When PtZn (P4/mmm) is measured, the volume is 14.40 Å³/atom (diffraction). Within SevenNet-l3i5 (machine-learned potential), L10 PtZn is found to have a volume of 14.7 Å³/atom.
Ga3P2As (Cc, #9) was studied in DFT-PBEsol, where its volume equals 20.9 Å³/atom.
Within DFT (LDA), CdZnSSe (P3m1, #156) ((11-20)-plane biaxial strain: +3%) is found to have a volume of 23.5 Å³/atom.
Within SevenNet-l3i5 (machine-learned potential), LuTiSeO6 (P312, #149) (under 4 GPa pressure) is found to have a volume of 11.6 Å³/atom.
Within DFT-PBE, DyCrSn (Pnma, #62) is found to have a volume of 23.1 Å³/atom.
InGaPSb (P3m1, #156) (under 1.5 GPa pressure) was studied in DFT (LDA), where its volume equals 25.7 Å³/atom.
Within DFT-PBE, PbSc2B2O7 (R32, #155) is found to have a volume of 17.1 Å³/atom.
In experiments on Bi2S3 (Pnma), the volume is 25.36 Å³/atom (diffraction). orthorhombic Bi2S3 was studied in PBE+D3(BJ), where its volume equals 24.3 Å³/atom.
Within DFT-PBE, Ga3Al3P5As (Pmm2, #25) (ε_[100] = +1%, uniaxial) is found to have a volume of 21.4 Å³/atom.
Measurements on unstrained La2TiO5 (Pnma) find a volume of 15.32 Å³/atom (diffraction). Within PET-OMat-S+D3(BJ) (machine-learned potential), orthorhombic La2TiO5 (ε_[100] = +2.4%, uniaxial) is found to have a volume of 15.5 Å³/atom.
Mg3Cd (Pm-3m, #221) was studied in RPBE, where its volume equals 22.7 Å³/atom.
Within PET-OMat-S (machine-learned potential), ZrSi3C2Ge2 (P3m1) (at 15 GPa) is found to have a volume of 13.6 Å³/atom.